Computed values

| Compound | Space group | System | lab value | Theory | Atomic volume [Å3/atom] |
|---|---|---|---|---|---|
| tetragonal TlAuK2I6 | P4/mmm | - | - | SevenNet-0 (machine-learned potential) | 44.6 |
| monoclinic AlAgSSe | Cc | - | - | PET-OMat-S (machine-learned potential) | 23.3 |
| orthorhombic Pt2Fe3Re3 | Amm2 | -1.5% uniaxial deformation along [001] | - | DFT (PBEsol) | 13.1 |
| CsCl-type MgPd | Pm-3m | - | volume 15.19 Å³/atom (diffraction) | SCAN | 15.3 |
| ScBN2 | P3m1 | at 5 GPa | - | DFT (PBE) | 10.0 |
| In2NAs | P-4m2 | - | - | DFT (LDA) | 20.8 |
| Al | Fm-3m | - | volume 16.60 Å³/atom (diffraction) | LAK | 15.8 |
| AgSn2 | P6/mmm | - | - | PET-OMAD-S (machine-learned potential) | 23.3 |
| 4H-GeC | P63mc | -2% biaxial strain in the (0001) plane | - | DFT (PBEsol) | 11.5 |
| hexagonal MgS (magnesium sulphide) | P63mc | - | MgS (Fm-3m): volume 17.61 Å³/atom (diffraction) | DFT (PBEsol) | 22.5 |
| trigonal Zn3CdMg2O6 | P3m1 | biaxially strained by +1.2% in the (11-20) plane | - | PET-OMat-S (machine-learned potential) | 10.7 |
| α-sodium aluminum hydride | - | biaxially strained by -3% in the (001) plane | unstrained NaAlH4 (I41/a): volume 11.92 Å³/atom (diffraction) | PBE+D3 | 10.7 |
| orthorhombic Al2YLuO6 | Imm2 | - | - | DFT (r2SCAN) | 10.0 |
| orthorhombic Ni3CoSi8 | Pmmm | - | - | GFN1-xTB (tight binding) | 14.5 |
| cubic perovskite SrNbO3 | Pm-3m | - | SrNbO3 (Pnma): volume 13.07 Å³/atom (diffraction) | DFT (PBEsol) | 13.0 |
| orthorhombic CuNi5Sb2 | Amm2 | - | - | DFT (PBE) | 13.3 |